DFT results

CdZnTe2 (space group P-4m2) was studied in MS2, where its volume per atom equals 31.2 Å³/atom.
B2 RuAl (space group Pm-3m) was studied in DFT (PBEsol), where its volume per atom equals 13.2 Å³/atom. When it is measured, the volume is 13.39 Å³/atom (diffraction).